- (0001) PbTiB2O6 surface (No. 148): r2SCAN+rVV10 surface formation energy 0.57 J m⁻²
- YTe2 (No. 129): r2SCAN+rVV10 formation enthalpy -1.38 eV/atom
- hexagonal GST225: r2SCAN+D4 crystal density 6.17 g/cc, signed distance to the hull of all other phases (positive above) 30 meV atom⁻¹, density of states at the Fermi energy 0.05 per eV per atom [lab value: density = 6.35 g/cm³ (trigonal, single crystal, X-ray density)]
- In2As2Te5 (No. 164): the RPA on formation and cohesion (on r2SCAN's orbitals) (remark: from fcc In) random-phase-approximation (RPA) formation energy -0.104 eV/atom
- MnPd4 (I4/m): r2SCAN meta-GGA magnetic polarization (J = μ_0M) from r2SCAN 0.00 T
- MnP4O11 (No. 2): r2SCAN+U mean atomic volume 13.1 Å³ per atom [lab value: volume = 12.91 Å³/atom (diffraction)]
- AlNiNb (No. 38): r2SCAN meta-GGA bulk elastic modulus 178 GPa
- (112) GaMnNi2 surface (No. 139): r2SCAN meta-GGA WF 4.69 eV
- Fe5Ni2 (I4/mmm): r2SCAN meta-GGA (remark: the magnetic order is undecided) magnetization M 2.16 μB per atom
- (110) Tc2MoV8 surface (No. 12): r2SCAN meta-GGA WF 4.04 eV
- LiIn2AsS2 (I-4m2): r2SCAN+rVV10 shear elastic modulus 21 GPa, Young's modulus 56 GPa
- GeV4Se4S4 (No. 216): HSE06 hybrid DFT calculated Eg^dir 0.74 eV
- BeCd3Te4 (No. 215): HSE06 hybrid DFT calculated Eg^dir 2.10 eV
- cobalt triphosphide (No. 204), compare: elements: DFT-LDA DFT-LDA atomic volume 13.68 Å³ per atom, formation energy in the local density approximation -0.666 eV/atom [lab value: volume = 14.33 Å³/atom (diffraction), formation enthalpy = -65 kcal/mol (298 K)]
- Pt4Sr5 (No. 62): r2SCAN meta-GGA bulk elastic modulus 41 GPa
- tricalcium tungstate (No. 14): r2SCAN+U bulk elastic modulus 132 GPa
- (011) ZrAsS surface (No. 71): r2SCAN+rVV10 surface formation energy 0.81 J m⁻²
- tripotassium sodium disulfate (No. 164): r2SCAN meta-GGA magnetization M 0.00 μB per atom
- half-Heusler SnPtZr: a photovoltaic cell's simulation (drift-diffusion, with HSE06's gap and AMSET on r2SCAN's bands) power conversion efficiency under 638 nm laser illumination 0.00 %
- Al3Fe7 (No. 12): PBEsol+DMFT at 600 K with a fixed double counting, paramagnetic paramagnetic DMFT band gap 0.0 eV, highest DMFT-calculated instantaneous local moment along the quantization axis 2.41 Bohr magnetons, largest long-time local moment (z component, paramagnetic DMFT) 1.97 Bohr magnetons
- (40-1) Pd7Mn3 surface (No. 12): r2SCAN meta-GGA WF 4.41 eV
- Ti5Si3C (P63/mcm): r2SCAN meta-GGA formation enthalpy -0.87 eV/atom
- In2AgSbTe2 (No. 119): r2SCAN+rVV10 shear elastic modulus 16 GPa, Young's modulus 43 GPa
- (110) Bi2NiTi4 surface (No. 140): r2SCAN meta-GGA surface formation energy 0.81 J m⁻²
- tripotassium hexafluorogallate (No. 225): r2SCAN+rVV10 magnetization M 0.00 μB per atom
- Be4Te3Se (No. 121): HSE06 hybrid DFT calculated band gap 2.76 eV
- (321) PbNi6Y12 surface (No. 204), spin-unpolarized: DFT (PBEsol) surface formation energy 1.24 J m⁻²
- Pt8Ta (No. 139): the RPA on the bulk modulus (on r2SCAN's orbitals) random phase approximation (RPA) bulk modulus B 281 GPa
- GaLiNa2As2 (No. 64): HSE06 hybrid DFT formation enthalpy -0.64 eV/atom
- AlInSc2 (No. 123): r2SCAN meta-GGA formation enthalpy -0.51 eV/atom
- Cr4SiSe8 (F-43m): r2SCAN meta-GGA crystal density 5.10 g/cc, cohesive energy 3.71 eV/atom
- Fe2BiO (P21/m): HSE06 hybrid DFT calculated band gap 0.00 eV